compound & symmetry & case & functional & remark & result & expt. \\
\hline
MnVO$_{3}$ & R32 & - & PBEsol & - & maximum spin magnetic moment on a single atom 4.008 Bohr magnetons & - \\
MnNaP (100) surface & P4/nmm & 5.6 Å film & r2SCAN & doubtful: it includes the strain energy of another functional's geometry & surface energy 0.83 J m⁻² & - \\
Tl2TiF6 & P-3m1 & - & SevenNet-0 (machine-learned potential) & - & elastic constant C$_{44}$ 7.95 GPa; Poisson's ratio (Voigt–Reuss–Hill average) 0.372; isotropic aggregate V$_{P}$ 2.375 km s⁻¹; transverse elastic wave velocity in the polycrystal 1.071 km s⁻¹; θ$_{D}$^el 138.7 K & - \\
H$_{2}$CoO$_{2}$ & C2/m & - & r²SCAN+rVV10 & - & theoretical widest gap in the density of states around E$_{F}$ 1.442 eV; theoretical E$_{LUMO}$ − E$_{HOMO}$ 1.442 eV & - \\
YCl$_{3}$ (yttrium(III) chloride) & C2/m & - & PET-OMAD-S+D3(BJ) (machine-learned potential) & - & V/N 28.2 Å3/atom & volume 31.05 Å³/atom (diffraction) \\
Ta$_{2}$WVGe$_{2}$Si$_{6}$ & I4mm & - & PBEsol & - & V/N 14.1 Å3/atom & - \\
t-zirconium oxide (100) surface & - & 7.2 Å film & MACE-MPA-0 (machine-learned potential) & - & surface energy 0.81 J m⁻² & ZrO2 (tetragonal, P42/nmc): mean surface energy 0.9 J/m² (powder, nanostructure, surface enthalpy, nanocrystalline, area from XRD crystallite size, oxide melt solution calorimetry) \\
AlInP$_{2}$ & P$\bar{4}$m2 & Pb substitutional on In, 1 in 8 & PBE & - & net spin magnetization integrated over the cell 0.925 Bohr magnetons; maximum spin magnetic moment on a single atom 0.091 Bohr magnetons & - \\